Simulation summary

Formula	Symmetry	Case	Theory	Remark	Result	experimental value
TiIrCoAl	P4mm	-	PBE	-	cell volume per atom 13 Å3/atom	-
RbMnSb	P4/nmm	+3% biaxial strain in the (001) plane	TASK	doubtful	harmonic average of the effective mass of holes over crystal directions 0.731 m₀	-
α-titanium(III) oxide	-	+1% uniaxial strain along [0001]	LDA	-	calculated energy gap 0.0 eV	unstrained Ti2O3 (R-3c): band gap 0.1 eV
Sn₂SbVO₆	Pmm2	-	HSE06	-	largest single-site spin moment (m_max) 1.003 Bohr magnetons	-
ordered Ge₀.₅Sn₀.₅S₂	I4̄	-	PBEsol	-	harmonic average of the effective mass of holes over crystal directions 0.568 m₀; shear modulus (VRH average) 10.15 GPa; Hill-averaged Young's modulus 25.35 GPa; elastic stiffness c11 31.14 GPa; elastic stiffness c12 0.16 GPa	-
tetragonal perovskite rubidium tantalate	-	-	PBEsol	doubtful	harmonic average of the effective mass of holes over crystal directions 1.438 m₀	-
CdSe₂O₅	C2/c	-	PBEsol	-	cell volume per atom 15 Å3/atom	volume 14.89 Å³/atom (298 K, diffraction)
BeGa₂O₄	P2₁/m	+3.6% biaxial strain in the (001) plane, other dimensions held	HSE06@PBE	-	calculated Eg (direct) 4.026 eV	-
rutile (titanium dioxide)	-	+0.5% biaxial strain in the (001) plane	PET-OMat-S (machine-learned potential)	-	cell volume per atom 11 Å3/atom	unstrained TiO2 (P42/mnm): volume 10.41 Å³/atom (diffraction)
ordered Hf₀.₅Ti₀.₅O₂	Pmmm	-	r²SCAN	-	calculated energy gap 2.3 eV	Hf0.5Ti0.5O2 (orthorhombic, Pbcn): optical gap 3.42 eV (nanostructure, nanocrystalline sputtered film, allowed indirect transition, optical transmission)
SnCO4	C2/m	-	PBEsol	-	CBM effective mass 0.51 m₀	-
GeSi2	P-3m1	+3.6% biaxial strain in the (0001) plane, other dimensions held	GFN1-xTB (tight binding)	-	strain energy per atom 30.67 meV per atom; average in-plane normal stress (+ tensile, − compressive) 5.272 GPa	-
Cu3Au-type ScIr₃	-	-	SevenNet-0 (machine-learned potential)	-	cell volume per atom 15 Å3/atom	-
vacancy-ordered double perovskite Cs2TeCl6	Fm-3m	+2% biaxial strain in the (001) plane	GLLB-SC	-	calculated energy gap 4.2 eV	unstrained Cs2TeCl6 (Fm-3m): optical gap 2.51 eV (powder, optical absorption edge)
hcp Sr	P63/mmc	-	PBEsol	-	in-plane ρλ product 41.62 10⁻¹⁶ Ω m²; ρ × λ parallel to the c axis 19.91 10⁻¹⁶ Ω m²	-
MgAl	Imma	-	LDA	doubtful: it includes the strain energy of another functional's geometry	ΔE vs. R3̄m order -16.88 meV per atom	-